With r2SCAN meta-GGA, we obtain for Si (I4/mmm) a DOS near E_F (about ±0.2 eV) of 0.378 states/eV per atom.

With vdW-DF, we obtain for NbTi2SSe5 (P3m1) (+3% biaxial strain in the (0001) plane) a DOS near E_F (about ±0.2 eV) of 0.473 states/eV per atom.

With optB88-vdW, we obtain for Zr2CoNiPb2 (P-4m2, No. 115) a DOS near E_F (about ±0.2 eV) of 0.981 states/eV per atom, a spin polarisation of the electronic states near the Fermi level of -42.14 % and a highest spin moment of any atom of 0.558 μB.

Calculations on TiCrAs2 (Pmc21, No. 26) (on the lattice of TiMoAs2) with MS-B86bl yield a DOS near E_F (about ±0.2 eV) of 0.509 states/eV per atom.

Calculations on MoReS4 (P-6m2, No. 187) with rev-vdW-DF2 yield a DOS near E_F (about ±0.2 eV) of 0.591 states/eV per atom, a spin polarisation of the electronic states near the Fermi level of 8.79 % and a highest spin moment of any atom of 0.236 μB.

In experiments on Mn3Ge (P63/mmc), the ordered moment is 2.5 μB (for Mn, roughly, at 100 K, by neutron diffraction, on a powder). With DFT-LDA, we obtain for Mn3Ge (Pm-3m) (spins parallel) a DOS near E_F (about ±0.2 eV) of 1.152 states/eV per atom, an avg. Fermi velocity v_F of 1.764 10⁵ m/s, a spin polarisation of the electronic states near the Fermi level of 68.29 % and a highest spin moment of any atom of 1.596 μB.

Calculations on WV2C (Cmcm, No. 63) (+3% uniaxial strain along [100]) with DFT (PBEsol) yield a DOS near E_F (about ±0.2 eV) of 0.485 states/eV per atom, a ΔE vs. the undeformed cell of 10.55 meV atom⁻¹ and a uniaxial stress (+ tensile, − compressive) of 10.26 GPa.

Calculations on divanadium nitride (V2N) (P42/mnm, No. 136) with HSE06 hybrid DFT yield a DOS near E_F (about ±0.2 eV) of 0.590 states/eV per atom.